Simulation summary

[DFT-PBEsol] bcc niobium: volume = 17.5 A^3/atom; vs experiment: volume 18.07 Å³/atom (diffraction)